Calculated properties

r2SCAN0 gives NiGd [Cmcm, No. 63] a m<sub>spin</sub>(Gd) of 7.21 μB and a m<sub>spin</sub>(Ni) of 0.51 μB. When NiGd (Cmcm) is measured, the ordered moment is 0.12 μB (for Ni, roughly, spin and orbital parts together, opposite to the Gd moments, at 25 K, by x-ray magnetic circular dichroism, on a polycrystal).
r2SCAN0 predicts that orthorhombic VInO<sub>4</sub> has an atomic volume of 13.3 Å3/atom. As measured, it has a volume of 13.53 Å³/atom (diffraction).